First-principles data

* hexagonal close-packed Lu, 0.5 GPa: DFT-PBEsol average DOS within approximately ±0.2 eV of the Fermi level 1.572 states/eV per atom, mean Fermi velocity ⟨vF⟩ 3.376 10⁵ m/s, G_VRH 36.35 GPa, modulus of elasticity (Hill average) 88.65 GPa, second-order elastic constant C11 102.7 GPa, second-order elastic constant C12 31.49 GPa; vs experiment: Lu (P63/mmc) at ambient pressure: Young's modulus = 68.6 GPa, C11 = 86.2 GPa (295 K, measured values compiled by Hearmon); Lu (hcp, P63/mmc) at ambient pressure: shear modulus = 27.2 GPa (300 K), C12 = 32 GPa (single crystal, 300 K, adiabatic)
* orthorhombic MgZnSSe in Pmm2, No. 25, biaxially strained by +2.4% in the (010) plane: GLLB-SC directionally averaged hole effective mass (harmonic mean) 0.473 m₀
* AlB2-type VB2 in P6/mmm, -0.75% uniaxial strain along [11-20]: AM05 average DOS within approximately ±0.2 eV of the Fermi level 0.389 states/eV per atom, mean Fermi velocity ⟨vF⟩ 5.041 10⁵ m/s, Drude ħω_p (rms average over x, y and z) 6.192 eV, orientation-averaged ρλ product 7.011 10⁻¹⁶ Ω m², energy relative to the unstrained structure 0.906 meV per atom, applied uniaxial stress (σ > 0 for tension) -5.026 GPa
* pyrite-type PtP2: DFT (LDA) mean atomic volume 15.2 Å^3/atom; vs experiment: volume = 15.40 Å³/atom (diffraction)
* K4Cl3F in Pm-3m: PET-OMAD-S (machine-learned potential) mean atomic volume 28.2 Å^3/atom
* rhombohedral TlYTe2 in R-3m, No. 166, constrained to the KYTe2 lattice: DFT (LDA) calculated smallest direct gap 1.031 eV
* RbO3Br in R3m, -0.5% biaxial strain in the (0001) plane: WC mean atomic volume 17.9 Å^3/atom
* hexagonal ZnSe in P63/mmc, No. 194: MACE-MPA-0 (machine-learned potential) mean atomic volume 19.4 Å^3/atom; vs experiment: ZnSe (F-43m): volume = 22.55 Å³/atom (diffraction)
* zinc-blende AlAs in F-43m, +1% uniaxial strain along [001], other dimensions held: PBE+D3(BJ) directionally averaged hole effective mass (harmonic mean) 0.234 m₀, energy relative to the unstrained structure 0.779 meV per atom, applied uniaxial stress (σ > 0 for tension) 1.089 GPa
* hexagonal LaAuSn in P63mc, No. 186: DFT-PBEsol crystallographic density Dx 9.965 g/cc, average nearest-neighbor distance 2.921 angstrom, a 4.752 angstrom, cell parameter along the c axis 7.747 angstrom, ⟨d⟩ from the La site to its 14 NNs 3.442 angstrom; vs experiment: a = 4.738, c = 7.863 Å (LiGaGe-type hexagonal, single crystal, 296 K, single-crystal XRD)
* ω-Ti: DFT-PBE (remark: doubtful: the average over energy may be far from the value at the Fermi level itself, and can even change the other way) average DOS within approximately ±0.2 eV of the Fermi level 0.951 states/eV per atom
* Pt: DFT (LDA) average DOS within approximately ±0.2 eV of the Fermi level 1.786 states/eV per atom, mean Fermi velocity ⟨vF⟩ 4.321 10⁵ m/s, Drude ħω_p (rms average over x, y and z) 8.892 eV, orientation-averaged ρλ product 3.433 10⁻¹⁶ Ω m²; vs experiment: plasma energy = 6.6 eV (300 K, infrared Drude fit)
* AgAl3 in P-3m1: SevenNet-0 (machine-learned potential) mean atomic volume 16.7 Å^3/atom
* 8H-SiC in P63mc, No. 186, starting from P63mc structure 1: DFT-PBEsol mean atomic volume 10.3 Å^3/atom; vs experiment: volume = 10.34 Å³/atom (8-layer polytype, diffraction)
* tetragonal NbRuSi2 in I-4m2, No. 119: DFT-PBEsol average DOS within approximately ±0.2 eV of the Fermi level 0.791 states/eV per atom, mean Fermi velocity ⟨vF⟩ 3.751 10⁵ m/s
* cubic W7Mo in Pm-3, No. 200: DFT-PBEsol resistivity ρ at 300 K 14.4 uOhm cm